First-principles data

* Sr3Ti2AlO9 (P-3m1), W substituting for Ti, 1 in 6: PBEsol+U average DOS within approximately ±0.4 eV of the Fermi level 0.254 states/eV per atom
* wolframite-type MoNiO4: r2SCAN50 (remark: doubtful) calculated maximum gap around the Fermi energy 6.106 eV, calculated E_LUMO − E_HOMO 6.106 eV [measured: band gap = 1.7 eV (polycrystal, 295 K, optical reflectance edge)]
* Ga2AsSb (P21), (100) surface, 3.8 Å film: BEEF-vdW (remark: doubtful: it includes the strain energy of another functional's geometry) surface energy per unit area 0.26 J/m²
* intermetallic RhIn4(001) surface (P4/mmm), slab thickness = 6.0 Å: TASK average DOS within approximately ±0.2 eV of the Fermi level 0.874 states/eV per atom
* blue gold (AuIn2), Y substituting for Au, on 1 of 8 sublattice sites: r2SCAN+D3(BJ) (remark: doubtful) average DOS within approximately ±0.4 eV of the Fermi level 0.335 states/eV per atom
* Sr3HfAl2O9 (strontium hafnium aluminum oxide) (P-3m1): rev-vdW-DF2 (remark: doubtful: it includes the strain energy of another functional's geometry) ΔH_f -3.14 eV/atom
* BaIrO6Sb(11-20) surface (P312), slab thickness = 5.3 Å: DFT (PBEsol) valence band maximum below the vacuum level 5.44 eV
* Ir3RhCo4Al8 (P4/mmm): BEEF-vdW average volume per atom 12.8 A^3/atom
* intermetallic BaRh2In5(010) surface (Immm), slab thickness = 19.5 Å: HSE06 hybrid DFT (remark: doubtful: it includes the strain energy of another functional's geometry) surface energy per unit area 0.85 J/m²
* intermetallic Pt2Cu(001) surface (I4/mmm), slab thickness = 5.6 Å: r2SCAN+SOC surface energy per unit area 2.06 J/m²
* Ti2SnO6 (titanium tin oxide) (P-31m), (10-10) facet, slab thickness = 13.0 Å: SevenNet-0 (machine-learned potential) surface energy per unit area 1.39 J/m²
* BaTa2O6 (barium tantalum oxide) (P-31m): DFT (PBEsol) (remark: without LO-TO splitting) highest optical phonon frequency at Γ 759 cm^-1
* Sr6AuN (strontium gold nitride) (C2/m), C substituting for N, on 1 of 4 sublattice sites: r2SCAN meta-GGA average DOS within approximately ±0.4 eV of the Fermi level 0.751 states/eV per atom
* InAl3As2Sb2 (R3m), (11-20) surface, 10.6 Å film: MS-PBEl (remark: doubtful: it includes the strain energy of another functional's geometry) surface energy per unit area 0.54 J/m²
* intermetallic Ni4CuAl3(110) surface (P4/mmm), slab thickness = 6.1 Å: PET-OMat-S (machine-learned potential) surface energy per unit area 1.60 J/m²
* Co3Ge2Ru3Si4 (Amm2): r2SCAN meta-GGA average DOS within approximately ±0.4 eV of the Fermi level 0.298 states/eV per atom, spin polarisation of the electronic states near the Fermi level 43.58 %, max. atomic spin moment m_s 1.075 μ_B
* NiTaO4 (nickel tantalum oxide) (I41md), neutral O vacancy (next to 2 Ni and 1 Ta), calculated in a cell of 36 atoms: PBEsol+DMFT long-time d-shell moment in the paramagnet (maximum over sites) 1.573 μ_B, max. d-shell μ_inst 1.739 μ_B
* intermetallic CsKIn2Pb2 (P4mm), Ca substituting for K, on 1 of 4 sublattice sites: PET-OMAD-S (machine-learned potential) substitution energy E_sub -0.45 eV
* Pt6AgSn (P4/mmm): HSEsol average DOS within approximately ±0.4 eV of the Fermi level 0.668 states/eV per atom
* Ca5Mg4Al (P4/mmm), neutral Ca vacancy (site 1 of 3), 40-atom cell, from the pure elements: r2SCAN meta-GGA (remark: doubtful) defect formation enthalpy ΔH_f 1.36 eV
* As7B3Ga4 (Cm), In substituting for Ga (site 3 of 4), on 1 of 12 sublattice sites: HSE06 hybrid DFT (remark: doubtful: the cell isn't fully relaxed) calculated maximum gap around the Fermi energy 0.745 eV, calculated E_LUMO − E_HOMO 0.745 eV
* B2In3Rh6Sn2 (P-62m): DFT-LDA average DOS within approximately ±0.4 eV of the Fermi level 0.362 states/eV per atom
* intermetallic Au4Ag3In2(001) surface (C2/m), slab thickness = 8.4 Å: HSE06 hybrid DFT (remark: doubtful: it includes the strain energy of another functional's geometry) surface energy per unit area 0.92 J/m²
* Mn5Si3-type Si3Zr5, Nb substituting for Zr (8-fold site), on 1 of 20 sublattice sites: SCAN+rVV10 (remark: doubtful: it includes the strain energy of another functional's geometry) substitution energy E_sub 0.14 eV